First-principles data

LDA predicts that WSnSi in No. 8 has a volume per atom of 16 Å3/atom.
PBEsol gives CdZn$_{2}$O$_{3}$ in No. 186 (uniaxially strained by +2.4% along [0001]) a volume per atom of 13 Å3/atom.
MACE-MPA-0 (machine-learned potential) predicts that ordered Hf$_{0.5}$Zr$_{0.25}$Ti$_{0.25}$N in No. 10 (biaxially strained by +2% in the (100) plane) has a volume per atom of 12 Å3/atom.
SevenNet-l3i5+D3(BJ) (machine-learned potential) gives ScInAlN3 in Imm2 a volume per atom of 11 Å3/atom.
PBEsol gives InGaAlAs$_{3}$ in No. 8 a volume per atom of 24 Å3/atom.
GFN1-xTB (tight binding) predicts that Nb$_{3}$MoS$_{2}$Se$_{6}$ in No. 156 (remark: doubtful: it relaxed to a cell whose proportions differ from the given one's by over 8%) has a volume per atom of 18 Å3/atom.
rVV10 predicts that InSbSe$_{3}$ in No. 160 has a volume per atom of 27 Å3/atom.
r2SCAN predicts that Zn2ZrTiO6 in C2/m has a volume per atom of 12 Å3/atom.
PBEsol gives YScInN3 in P3m1 a volume per atom of 13 Å3/atom.
PBE predicts that ordered CuAl$_{0.5}$Ga$_{0.5}$O$_{2}$ in No. 164 has a volume per atom of 11 Å3/atom.
PBE gives TiV in Pm-3m (remark: doubtful) a volume per atom of 15 Å3/atom.
GFN1-xTB (tight binding) predicts that CGe$_{2}$Si$_{7}$ in No. 160 has a volume per atom of 20 Å3/atom.
Experiment gives InGaO3 (P63/mmc) at ambient pressure a volume of 11.42 Å³/atom (diffraction). PET-OMAD-S+D3(BJ) (machine-learned potential) gives hexagonal InGaO$_{3}$ (at a pressure of 3 GPa) a volume per atom of 11 Å3/atom.
GFN1-xTB (tight binding) gives Ga3AlO6 in R3 a volume per atom of 10 Å3/atom.
PBE+D3(BJ) predicts that SiC$_{3}$ in No. 187 has a volume per atom of 12 Å3/atom.
MACE-MPA-0 (machine-learned potential) predicts that TiNb$_{3}$C$_{2}$N$_{2}$ in No. 187 has a volume per atom of 11 Å3/atom.
MACE-MPA-0 (machine-learned potential) predicts that FeCoPt in No. 12 (biaxially strained by +2% in the (100) plane) has a volume per atom of 14 Å3/atom.
PBEsol gives H$_{2}$CdTiO$_{4}$ in No. 6 a volume per atom of 9 Å3/atom.
PBEsol gives BaMnWSnO$_{6}$ in No. 216 a volume per atom of 13 Å3/atom.
In experiments on In (I4/mmm), the volume is 26.14 Å³/atom (diffraction). PET-OMat-S (machine-learned potential) gives In in No. 229 a volume per atom of 28 Å3/atom.
RPBE gives BaAg$_{3}$Ga$_{4}$ in No. 123 a volume per atom of 24 Å3/atom.
rev-vdW-DF2 gives ZnPbS2 in P-6m2 a volume per atom of 28 Å3/atom.
PET-OMat-S (machine-learned potential) gives ilmenite-type ZnSnO$_{3}$ a volume per atom of 12 Å3/atom.
In experiments on AlSb (F-43m), the volume is 28.86 Å³/atom (diffraction). SevenNet-0 (machine-learned potential) gives wurtzite AlSb in No. 186 (relaxed from Cmc2_1) a volume per atom of 30 Å3/atom.
PBE gives CaGaAl$_{2}$As in No. 156 (uniaxially strained by -2% along [0001]) a volume per atom of 22 Å3/atom.
GFN1-xTB (tight binding) gives Mo6AgS8 in R-3 a volume per atom of 19 Å3/atom.
MACE-MPA-0 (machine-learned potential) predicts that EuZn$_{2}$CSe in No. 156 has a volume per atom of 18 Å3/atom.
CHGNet 0.3.0+D3(BJ) (machine-learned potential) predicts that MoSSe in No. 186 has a volume per atom of 18 Å3/atom.
PBE predicts that Ni4GeSi3 in R3 (+0.5% biaxial strain in the (0001) plane) has a volume per atom of 12 Å3/atom.
PBEsol gives Al2NP in R3m (-2% uniaxial strain along [1-100]) a volume per atom of 15 Å3/atom.
PET-OMat-S (machine-learned potential) gives CsCl-type ZrCu a volume per atom of 17 Å3/atom.
PBE+U predicts that Ba$_{2}$GdRu$_{4}$Ge$_{16}$ in No. 139 has a volume per atom of 21 Å3/atom.